First-principles data

crystal, space group, system, method, remark, V/N [Å³/atom], measured
In₂Ga₃N₂Sb₃, "R3m, no. 160", -, PET-MAD-S 1.6 (machine-learned potential), -, 23.2, -
RbAuS₂, "Cmcm, no. 63", -, MACE-MPA-0 (machine-learned potential), doubtful: it relaxed to a cell whose proportions differ from the given one's by over 8%, 35.7, -
ordered Sc₂Te₀.₅Se₂.₅, "C2, no. 5", "ε_[100] = +3.6%, uniaxial", PET-OMat-S (machine-learned potential), -, 25.9, -
C₃H₉ClSi, "P2₁/m, no. 11", +2% biaxial strain parallel to (100), HSE06+D3, -, 11.5, "unstrained C3H9ClSi (P21/m): volume = 11.72 Å³/atom (157 K, diffraction)"
FeRh₃Al₂, "P4/mmm, no. 123", -2.4% biaxial strain parallel to (001), PBEsol, -, 12.8, -
inverse spinel Mg2TiO4, Imma, +1.5% biaxial strain in the (001) plane, PBEsol, -, 10.8, -
LiNbO3-type ZnSnO₃, "R3c, no. 161", +0.75% biaxial strain parallel to (112̄0), BEEF-vdW, -, 12.0, -
LiCdInSe₃, "Cm, no. 8", -, r2SCAN, -, 27.1, -
In3S4, Fd-3m, +1% uniaxial strain along [001], PET-MAD-S 1.6 (machine-learned potential), -, 24.2, unstrained In3S4 (Fd-3m): volume = 22.02 Å³/atom (diffraction)
In2GaScN4, Amm2, -, PBEsol, -, 14.1, -
Pt₃Au₂Ga₂, "R3̄m, no. 166", -, BEEF-vdW, -, 17.4, -
PbSn₂MgS₄, "P2/m, no. 10", -, PET-OMAD-S (machine-learned potential), -, 22.8, -
V6RuCo, Pm-3, +0.5% uniaxial strain along [001], PET-OMat-S (machine-learned potential), -, 13.1, -
Ag₃Au₃O₄, "R3̄m, no. 166", "ε_[0001] = +3.6%, uniaxial", PBEsol, -, 16.3, -
Ga₄NP₃, "P3m1, no. 156", pressure: 3 GPa, PET-OMat-S+D3(BJ) (machine-learned potential), -, 17.4, -
HfPdGa, P-62m, -, AM05, -, 16.7, "HfPdGa (P-62c): volume = 16.99 Å³/atom (293 K, diffraction)"
Pb₅C₂Ge₃, "R3m, no. 160", -, r2SCAN, -, 26.6, -
NbAu2, Fd-3m, -, LDA, -, 17.5, NbAu2 (P6/mmm): volume = 16.69 Å³/atom (diffraction)
CaPbTe₂, "P4/mmm, no. 123", -, WC, -, 32.6, -
chalcopyrite CuAlS₂, -, -0.5% biaxial strain parallel to (001), r2SCAN, -, 18.3, unstrained CuAlS2 (I-42d): volume = 18.38 Å³/atom (diffraction)
C₄H₅NO₃, "P2₁2₁2₁, no. 19", pressure: 4 GPa, HSE06+D3, -, 7.8, "C4H5NO3 (P212121) at ambient pressure: volume = 9.60 Å³/atom (295 K, diffraction)"
RuAl₂, "I4/mmm, no. 139", "ε_[110] = -2%, uniaxial", WC, -, 13.7, -
C₂N₂Te₃, "Pnma, no. 62", -, rVV10, -, 25.5, -
Co4Ag, R-3m, -, r2SCAN, -, 12.2, -
C₆H₂₃N₃NiO₇Se, "P1̄, no. 2", -, r2SCAN+rVV10, -, 8.1, -
XeF₂, "I4/mmm, no. 139", "ε_[001] = -1.5%, uniaxial", HSE06+D3, -, 22.8, -
Sc₅Ag₄Cd, "P4/mmm, no. 123", -, HSE06, -, 20.6, -
Li₄Nb₄SO₇, "Cm, no. 8", -, r2SCAN, -, 10.4, -
Zr3As4, I-43d, -, SevenNet-0 (machine-learned potential), -, 19.7, -
Sc3Pt4Zn2, C2/m, -, r2SCAN, -, 16.9, -
Hf2ZrSiS8, P-42m, -, PBEsol, -, 18.9, -
Sc₂FeGa₄Sn₂, "I4/mmm, no. 139", -, MACE-MPA-0 (machine-learned potential), -, 19.3, -